First-principles data

Al₃AsSb₂ (space group P3m1), (101̄0) in-plane biaxial strain of -3% by PET-OMAD-S (machine-learned potential) → volume 26.0 Å³ per atom
PtNiCu₂Al₄ (space group Pmmm), (001) in-plane biaxial strain of -1% by DFT-PBEsol → volume 12.9 Å³ per atom
SnGeO₂S₂ (space group Cmmm), at 4 GPa by revPBE+D3(BJ) (remark: doubtful) → density of states within about 0.2 eV of the Fermi level 0.127 states/eV per atom
PbGe₂C (space group R3m), (112̄0) in-plane biaxial strain of -1.6% by DFT-PBEsol → volume 20.2 Å³ per atom
WMoO₆ (space group P4/n), (001) in-plane biaxial strain of +1% by TPSS (remark: doubtful) → energy relative to the unstrained cell -0.068 meV/atom, mean in-plane stress, positive in tension 0.580 GPa
silicon(IV) oxide (space group P6₂22), (101̄0) in-plane biaxial strain of -2.4% by mBJ → calculated smallest direct gap 8.521 eV; vs lab value: unstrained SiO2 (P42/mnm): optical gap = 8.75 eV (single crystal, 290 K, optical absorption threshold)
YLuSe₂F₂ (space group R3̄m), (0001) in-plane biaxial strain of -0.8% by r2SCAN+D3(BJ) → hole mass (harmonic mean over directions) 0.425 m_e
Al3Sb (space group I4/mmm) by PET-OMat-S (machine-learned potential) (remark: without LO-TO splitting) → highest zone-center phonon 209 cm⁻¹
WRuIrCo (space group Pmmm) by MACE-MPA-0 (machine-learned potential) (remark: without LO-TO splitting) → highest zone-center phonon 203 cm⁻¹
MgZnGe₂O₆ (space group R3), with the lattice vectors of MgZnSn₂O₆ by PET-OMAD-S (machine-learned potential) → shear modulus (Hill average) 40.81 GPa, Young's modulus (Hill average) 85.67 GPa, elastic constant C11 189.8 GPa, elastic constant C12 68.19 GPa, elastic constant C13 -22.96 GPa, elastic constant C33 25.01 GPa
ScBiFe₂O₆ (space group P4/mmm) by DFT-PBE → magnetic moment 0.50 μB per atom
Hg₄SiS₆ (space group Cc) by SevenNet-l3i5 (machine-learned potential) → volume 25.0 Å³ per atom; vs lab value: volume = 22.96 Å³/atom (diffraction)